First-principles data

At the LDA level, CoCuAl2 (space group P4/mmm) shows an E_f of -0.45 eV/atom.

According to PBE, CrFeCuGa (space group P4mm) (at 16 GPa) has a cell volume per atom of 11.8 Å³ per atom.

According to PBEsol, Mg2TlZn (space group F-43m) (lattice fixed to that of Mg2TlAl) has a D(E) averaged from about 0.2 eV below to about 0.2 eV above EF of 0.463 states/eV per atom and an average electron speed at the Fermi level of 11.97 10⁵ m/s.

At the PBE level, SnSi5C6 (space group P3m1) shows a theoretical bandgap energy of 0.72 eV.

At the PBEsol level, ordered PbS0.5Se0.5 (space group R-3m) (external pressure of 3 GPa) (remark: without LO-TO splitting) shows a maximum zone-center phonon frequency (no LO-TO splitting) of 202 cm-1.

According to PBEsol, ScAlO3 (space group Cm) (remark: doubtful: it includes the strain energy of another functional's geometry) has an E_f of -3.21 eV/atom.

According to WC, Ti3Mo3CN5 (space group P3m1) has a D(E) averaged from about 0.4 eV below to about 0.4 eV above EF of 0.491 states/eV per atom.

According to LDA, YNi2Si2 (space group I4/mmm) has a D(E) averaged from about 0.2 eV below to about 0.2 eV above EF of 0.609 states/eV per atom.

At the LDA level, ilmenite MgSnO3 (remark: doubtful: it includes the strain energy of another functional's geometry) shows an E_f of -2.27 eV/atom.

According to LDA, 2H-CuInO2 (space group P63/mmc) has a cell volume per atom of 13.4 Å³ per atom. Measurements on CuInO2 (R-3m) find a volume of 13.60 Å³/atom (diffraction).

At the LDA level, ordered Ga0.5Al0.5N (space group P4/mmm) (-2% strain applied along the [001] axis) shows an energy difference ΔE with respect to the unstrained lattice of 3.706 meV per atom and an axial stress under uniaxial loading (tensile positive) of -7.059 GPa.

At the r2SCAN level, ordered Sn0.1Si0.4Ge0.5 (space group I-4) (+1% strain applied along the [100] axis) shows a cell volume per atom of 22.7 Å³ per atom.